tetragonal InIrO4 (#109) was studied in r2SCAN meta-GGA, where its cell length a equals 6.588 Å, its c-axis length equals 6.546 Å, its crystal density equals 8.675 g/cm3, its mean nearest-neighbour (NN) spacing equals 1.967 Å and its shortest interatomic distance equals 1.932 Å.
Within r2SCAN meta-GGA, a Bi substitutional on Au in orthorhombic AuCa2N (#63) (12.5% Bi-doped) is found to have a cell length a of 3.547 Å, a b-axis length of 18.36 Å, a c-axis length of 4.958 Å, a doped-site bond distance d_avg, averaged over the 13 nearest neighbours of 3.348 Å and a ΔV_atom/V_atom of 2.071 %.
Within r2SCAN meta-GGA, an In substitutional on Ca (site 2 of 2) in monoclinic SnZrCa2N4 (#10) (1 out of 8) is found to have a cell length a of 5.743 Å, a b-axis length of 3.294 Å, a c-axis length of 5.898 Å, a doped-site bond distance d_avg, averaged over the 6 nearest neighbours of 2.410 Å and a ΔV_atom/V_atom of -0.756 %.
Within r2SCAN meta-GGA, CaPtGe (Imm2) is found to have a cell length a of 4.336 Å, a b-axis length of 7.321 Å, a c-axis length of 7.475 Å, a crystal density of 8.615 g/cm3, a mean nearest-neighbour (NN) spacing of 2.696 Å and a shortest interatomic distance of 2.528 Å.
tetragonal In2Cu5Ti (#123) was studied in r2SCAN meta-GGA, where its cell length a equals 4.341 Å and its c-axis length equals 6.139 Å.
A (110) film of Fe2CuAl3 (about 8 Å thick) was studied in DFT (PBEsol), where its cell length a equals 4.100 Å, its b-axis length equals 8.476 Å, its mean nearest-neighbour (NN) spacing equals 2.464 Å and its z_max − z_min of the atomic positions equals 6.437 Å.
A Ta substitutional on Ca in tetragonal YCa6Se8 (#139) (1 out of 12) was studied in r2SCAN meta-GGA, where its cell length a equals 8.262 Å, its c-axis length equals 11.78 Å, its doped-site bond distance d_avg, averaged over the 6 nearest neighbours equals 2.675 Å and its ΔV_atom/V_atom equals -2.861 %.
An In substitutional on Cu in 3R-CuYO2 (1 out of 13) was studied in HSE06 hybrid DFT, where its cell length a equals 3.526 Å, its c-axis length equals 17.23 Å, its doped-site bond distance d_avg, averaged over the 2 nearest neighbours equals 2.197 Å and its ΔV_atom/V_atom equals 0.946 %.
A Cd substitutional on Ca in rhombohedral ScCaS2 (#166) (1 out of 7) was studied in r2SCAN meta-GGA, where its cell length a equals 3.781 Å, its c-axis length equals 19.39 Å, its doped-site bond distance d_avg, averaged over the 6 nearest neighbours equals 2.789 Å and its ΔV_atom/V_atom equals 0.225 %.
P substituting for Se (next to 2 Ge, 3 Li and 1 Zr) in Li2GeZrSe4 (P2/m) (25% P) was studied in r2SCAN meta-GGA, where its cell length a equals 6.738 Å, its b-axis length equals 3.756 Å, its c-axis length equals 6.763 Å, its doped-site bond distance d_avg, averaged over the 6 nearest neighbours equals 2.697 Å and its ΔV_atom/V_atom equals -4.007 %.
Within DFT (PBEsol), orthorhombic Ge9Si5 (#44) is found to have a cell length a of 3.955 Å, a b-axis length of 3.957 Å and a c-axis length of 39.11 Å.
Sc2Co3Si (P63/mmc) was studied in DFT (PBEsol), where its cell length a equals 4.951 Å, its c-axis length equals 7.391 Å, its crystal density equals 6.241 g/cm3, its mean nearest-neighbour (NN) spacing equals 2.471 Å and its shortest interatomic distance equals 2.359 Å. In experiments on it, a = 4.945, c = 7.91 Å.
Within r2SCAN meta-GGA, trigonal In2Pd4Mg3 (#164) is found to have a cell length a of 4.527 Å and a c-axis length of 8.618 Å.
Within HSE06 hybrid DFT, Be2Zn2STe3 (Pmm2) is found to have a cell length a of 4.012 Å, a b-axis length of 4.041 Å, a c-axis length of 11.46 Å, a crystal density of 5.037 g/cm3, a mean nearest-neighbour (NN) spacing of 2.431 Å and an average distance between Zn and its 4 nearest neighbours of 2.554 Å.
trigonal Al5InP4Sb2 (#156) was studied in r2SCAN meta-GGA, where its cell length a equals 4.060 Å and its c-axis length equals 20.19 Å.
trigonal AlAgY (#156) was studied in r2SCAN meta-GGA, where its cell length a equals 4.608 Å and its c-axis length equals 7.051 Å.